First-principles data

When ordered Sn₀.₅Ge₀.₅O₂ (space group I4₁md) (+3% biaxial strain in the (001) plane) is calculated with PBEsol, the lattice constant a is 6.723 angstrom, the unit-cell parameter c is 6.004 angstrom, the D_calc is 6.250 g/cm³, the nearest-neighbor distance averaged over all atoms is 1.915 angstrom, the minimum first-shell distance around Sn is 2.046 angstrom and the distance from tin to the furthest atom in its first coordination sphere is 2.094 angstrom. When Cd₅ZnSSe₅ (space group Cm) (+1.2% uniaxial strain along [010]) is calculated with r2SCAN, the atomic volume is 27 Å³/atom. We ran WC on PtNi3Al4 (space group R3) and found that its DOS near EF (about ±0.2 eV) is 0.271 states/eV per atom. When a sheet of NbW2S6 (+1.2% uniaxial strain along a shortest lattice vector) is calculated with PBE, the work function Φ is 5.8 eV. We ran PBEsol on MnFeGe₄ (space group I422) (-2% biaxial strain in the (100) plane) and found that its DOS near EF (about ±0.2 eV) is 0.505 states/eV per atom, its spin polarization near EF is -15.48 %, its largest single-site spin moment (m_max) is 1.294 μ_B, its elastic strain energy is 12.70 meV/atom and its mean biaxial stress (tension positive) is -7.576 GPa. We ran r2SCAN on ordered InAs₀.₇₅P₀.₂₅ (space group P4̄3m) (remark: without LO-TO splitting) and found that its ω_max(Γ) is 297 cm⁻¹. When Ta2O5 (space group C2/m) is calculated with PBE, the calculated smallest valence-to-conduction band gap at the same k-point is 2.151 eV. When Ta2O5 (Amm2) is measured, the band gap is 4.0 eV (powder, diffuse reflectance). We ran PET-MAD-S 1.6 (machine-learned potential) on SnSi₂CGe₂ (space group Cm) (-1.2% biaxial strain in the (001) plane) and found that its atomic volume is 18 Å³/atom. When MnO (space group R3̄m) is calculated with PBE, the lattice constant a is 3.185 angstrom, the unit-cell parameter c is 7.455 angstrom, the D_calc is 5.396 g/cm³, the nearest-neighbor distance averaged over all atoms is 2.219 angstrom, the minimum first-shell distance around Mn is 2.219 angstrom and the distance from manganese to the furthest atom in its first coordination sphere is 2.219 angstrom. In the lab, it shows a = 4.45 Å (NaCl type, rhombohedrally distorted). In the lab, MnO (Fm-3m) shows a density of 5.44 g/cm³ (given as specific gravity). When K2ClBr (space group R-3m) (-2% biaxial strain in the (0001) plane) is calculated with vdW-DF2, the atomic volume is 34 Å³/atom. We ran PBEsol on CoHgAsBr (space group P3m1) and found that its atomic volume is 22 Å³/atom. We ran SevenNet-l3i5 (machine-learned potential) on NaYPd₁₀ (space group P6/mmm) and found that its formation energy per atom is -0.3 eV/atom. When α-Ti is calculated with PBEsol, the C13 is 82.42 GPa, the C33 is 199.3 GPa, the C44 is 41.87 GPa, the Poisson's ratio from the Hill-averaged bulk and shear moduli is 0.332, the longitudinal acoustic velocity (polycrystalline average) is 6.150 km s⁻¹ and the vt (polycrystal) is 3.086 km s⁻¹. As measured, Ti (P63/mmc) has a C13 of 69 GPa (hcp), a C33 of 180.7 GPa (single crystal), a C44 of 46.7 GPa (hexagonal, single crystal, 293 K), a Poisson's ratio of 0.32 (298 K), a longitudinal speed of sound of 6070 m/s (298 K) and a transverse speed of sound of 3.11 km/s (polycrystal, 293 K). When altaite (PbTe) is calculated with r2SCAN, the bulk modulus B is 44 GPa. As measured, it has a bulk modulus of 40.1 GPa. When Ga2AlP2As (space group P3m1) (at 2 GPa) is calculated with PBEsol (remark: without LO-TO splitting), the ω_max(Γ) is 446 cm⁻¹. We ran rev-vdW-DF2 on BaCdAsF (space group P4/nmm) (+1% uniaxial strain along [001]) and found that its atomic volume is 24 Å³/atom.